First-principles data

formula  symmetry  system  theory  remark  result  experiment
YSc8  I4/mmm  -  PBEsol  -  compression modulus 52 GPa  -
Li3SbS4  I-42m  P incorporated on the Sb sublattice (P_Sb), 1 out of 8  r2SCAN  -  substitutional energy -0.5 eV  -
CaMgPt2Al2 intermetallic  P-3m1  (10-10) surface plane, slab thickness = 7.6 Å  PBEsol  -  N(E) within ~0.2 eV of EF 0.452 states/eV per atom  -
HfTe (hafnium telluride)  P-6m2  (11-20) surface plane, slab thickness = 7.4 Å  HSEsol  -  conduction band minimum below the vacuum level 3.6 eV  -
KSb2Se4  P-1  S incorporated on the Se sublattice (S_Se) (site 1 of 4), 1 out of 16  vdW-DF-cx  doubtful: it includes the strain energy of another functional's geometry  substitutional energy -0.2 eV  -
GaAl3As4 (gallium aluminum arsenide)  P3m1  Zn incorporated on the Al sublattice (Zn_Al) (site 2 of 3), 1 out of 12  LDA  -  theoretical largest gap near EF 0.890 eV; theoretical energy gap between occupied and unoccupied states 0.000 eV  undoped Ga0.25Al0.75As (alloy, F-43m): band gap = 2.0 eV (300 K, indirect, Schottky barrier photoresponse)
Ba2ZrSnO6 (barium zirconium tin oxide)  Fm-3m  Bi incorporated on the Sn sublattice (Bi_Sn), 1 out of 4  r²SCAN+rVV10  -  theoretical largest gap near EF 1.562 eV; theoretical energy gap between occupied and unoccupied states 0.000 eV  undoped BaZr0.5Sn0.5O3 (alloy, Pm-3m): band gap = 4.2 eV (UV-vis diffuse reflectance at room temperature)
BaRh3Ge2 (barium rhodium germanide)  P6/mmm  -  LDA  -  theoretical band gap 0.0 eV  -